- Cl12 K1 Na1 Tc2 (space group R-3m): PET-MAD-S 1.6 (machine-learned potential) volume per atom 26 Å^3/atom
- TiTaNb (space group P3m1), Sc substituting for Ti, 1 in 9: DFT-HSE06 density of states N(E) averaged over approximately E_F ± 0.4 eV 1.019 states/eV per atom
- Ge1 Hf2 (space group I4/mcm), Mg dopant on a Hf site, 1 of 16 replaced: PET-OMAD-S (machine-learned potential) substitution energy 1.3 eV
- Cu1 Pd12 Sn3 (space group P4/mmm), neutral Cu-on-Pd antisite defect (site 2 of 5), simulation box of 32 atoms: DFT-HSE06 density of states N(E) averaged over approximately E_F ± 0.4 eV 0.440 states/eV per atom
- KCdCO3F (space group P-6c2), neutral O vacancy, 42-atom cell: HISS computed maximum gap around the Fermi energy 4.558 eV, computed HOMO-LUMO energy gap ΔE_HL 4.558 eV [measured: undoped KCdCO3F (P-6m2): optical gap = 5.11 eV (powder, diffuse reflectance)]
- Al6 As5 P1 (space group C222), neutral missing As atom (site 3 of 3), simulation box of 48 atoms: TASK net μ_spin per cell 0.989 μ_B, highest spin magnetic moment among all atomic sites 0.053 μ_B
- C6 Hf2 Si3 W1 (space group P3m1), B dopant on a Si site (site 2 of 3), 1 of 9 replaced: DFT-HSE06 density of states N(E) averaged over approximately E_F ± 0.4 eV 0.113 states/eV per atom
- RbAlS2 (space group Ama2): DFT-r2SCAN a-axis lattice constant 5.803 angstrom, b 12.39 angstrom, unit-cell edge length c 7.065 angstrom, ρ 2.308 g/cc, nearest-neighbor distance averaged over all atoms 2.532 angstrom, separation of the closest pair of atoms 2.250 angstrom
- Ca2 Ga4 In1 Zn3 (space group P-4m2), neutral H interstitial defect, simulation box of 30 atoms: DFT-r2SCAN density of states N(E) averaged over approximately E_F ± 0.4 eV 0.267 states/eV per atom
- Fe1 Ru2 Sc3 Si3 (space group Amm2): DFT-PBEsol reflectance at 589 nm 49.54 %, refractive index n (λ = 589 nm) 3.934, extinction coefficient k at 589 nm 2.615, refractive index n (λ = 193 nm) 1.740, extinction coefficient k at 193 nm 2.110
- Bi1 Ni6 Sn7 (space group Pm): DFT-r2SCAN a-axis lattice constant 5.237 angstrom, b 4.081 angstrom, unit-cell edge length c 12.05 angstrom
- Ag2 Ga2 O1 S3 (space group C2): DFT-r2SCAN volume per atom 19 Å^3/atom